Computed values

[SevenNet-0 (machine-learned potential)] hexagonal WCu3Al2 (P63/mmc, no. 194) (remark: without LO-TO splitting): ω_max(Γ) = 288 cm-1
[DFT-LDA] SnPt2S4Se2 (P3m1), +1.5% biaxial strain in the (0001) plane, other dimensions held: calculated band gap Eg = 0.41 eV
[DFT (PBEsol)] weberite-type Na2NiCrF7, under biaxial strain of -1.5% in the (001) plane (remark: doubtful): hole effective mass (harmonic mean over directions) = 6.119 m_0
[rVV10] tetragonal FeCoPd6 (P4/mmm, no. 123): V/N = 14.9 Å³/atom
[rSCAN] trigonal PtAl5 (P-3m1, no. 164): calculated band gap Eg = 0.00 eV
[mBEEF] Ba2FeTaO6 (P4/mmm) (remark: not the ground state; doubtful: the k-mesh, or the interpolation on it, may be too coarse): largest local magnetic moment (spin contribution) = 3.997 μ_B
[HSE06 hybrid DFT] tetragonal SrCoHgGa2 (P4/mmm, no. 123) (remark: doubtful: it includes the strain energy of another functional's geometry): E_f = -0.18 eV/atom
[DFT (PBEsol)] monoclinic La2NiZnO6 (C2/m, no. 12): E_f = -2.34 eV/atom
[r2SCAN meta-GGA] Ti2FeCo2 (Immm), +2% uniaxial strain along [001] (remark: doubtful): total magnetic moment per atom = 0.53 μ_B/atom
[PET-OMat-S (machine-learned potential)] Co3Pt5 (P4/mmm): polycrystalline shear modulus in the Voigt-Reuss-Hill approximation = 90.14 GPa, E_VRH = 233.0 GPa, C11 = 369.4 GPa, C12 = 77.97 GPa, C13 = 135.4 GPa, C33 = 255.4 GPa
[DFT-LDA] tetragonal Rb2ZnCl2Br2 (I4/mmm, no. 139): average electron effective mass = 0.44 m_0
[DFT (PBEsol)] Cu2AuGaSe4 (I-42m), +1% biaxial strain in the (100) plane: calculated band gap Eg = 0.00 eV
[GW (G0W0 from HSE06)] trigonal Mg2Be4Se3Te3 (P3m1, no. 156): calculated minimum vertical band gap = 2.743 eV
[MS0] tetragonal tungsten digermanide (I4/mmm, no. 139), under biaxial strain of +1.2% in the (001) plane: N(E) within ~0.2 eV of EF = 0.235 states/eV per atom, average Fermi velocity = 4.453 10⁵ m/s, energy relative to the unstrained structure = 4.966 meV per atom, average in-plane stress (tensile positive) = 5.013 GPa
[TPSSh] CuTa2O6 (P-421m): largest local magnetic moment (spin contribution) = 0.739 μ_B
[r2SCAN meta-GGA] orthorhombic sodium tantalate (Pnma, no. 62): calculated minimum vertical band gap = 3.167 eV [experiment: optical gap 4.0 eV (at room temperature, from the onset of optical absorption)]